Simulation summary

compound	symmetry	functional	result	expt.
C4Si3Sn	Pm	PBEsol	average distance from the Sn site to its 2 nearest neighbors 2.403 angstrom	-
CMoNTa	R3m	PET-MAD-S 1.6 (machine-learned potential)	formation energy from the elements -0.60 eV/atom	-
Al3As2P	Imm2	GFN1-xTB (tight binding)	incompressibility 68 GPa	-
RuSe2	Pa-3	PBE	volume 18.0 Å³/atom	volume 17.42 Å³/atom (diffraction)